Formula; Space group; Case; experiment; Functional; Result
monoclinic Mn3Ni3Sn2; No. 6; +2.4% strain applied along the [100] axis; unstrained Ni1.5Mn1.5Sn (alloy, Fm-3m): saturation moment per atom 1 μB (3 K, SQUID M(H) extrapolated from 7 T to zero field); r2SCAN; net moment 0.6 μB per atom
rhombohedral FeCoSi4; No. 166; at p = 15 GPa; -; RPBE; density of states within about 0.2 eV of the Fermi level 0.538 states/eV per atom
monoclinic HfSSe; No. 12; strained +2.4% in shear between [010] and [100]; -; optB86b-vdW; hole mass (harmonic mean over directions) 0.283 m_e
B1 ScN; -; -; volume 11.46 Å³/atom (diffraction); r2SCAN; volume 11 Å³ per atom
trigonal Y2Ag2MgSn; No. 156; -; -; PBEsol; density of states within about 0.2 eV of the Fermi level 0.860 states/eV per atom
tetragonal rutile VO2; -; -2.4% strain applied along the [001] axis; unstrained VO2 (P42/mnm): volume 9.77 Å³/atom (diffraction); PBEsol; volume 10 Å³ per atom
cubic NaCr4Mn3O12; No. 204; -; -; PBE+U; largest spin moment on one atom 3.940 μB
trigonal GeSi4C5; No. 156; -; -; PET-MAD-S 1.6 (machine-learned potential); energy of formation -0.2 eV per atom
cubic NaHgCl3; No. 221; -; -; PBE; energy of formation -0.9 eV per atom
Sc2CF2; P-3m1; -; -; SevenNet-l3i5 (machine-learned potential); lowest optical phonon at the zone centre (negative if imaginary) 148.6 cm⁻¹
hexagonal Cr4GaAlC2; No. 187; -; -; r2SCAN; density of states within about 0.2 eV of the Fermi level 0.691 states/eV per atom
orthorhombic SiO2; No. 56; (100) plane strained biaxially by +1%; unstrained SiO2 (P3221): volume 12.55 Å³/atom (diffraction); r2SCAN; volume 14 Å³ per atom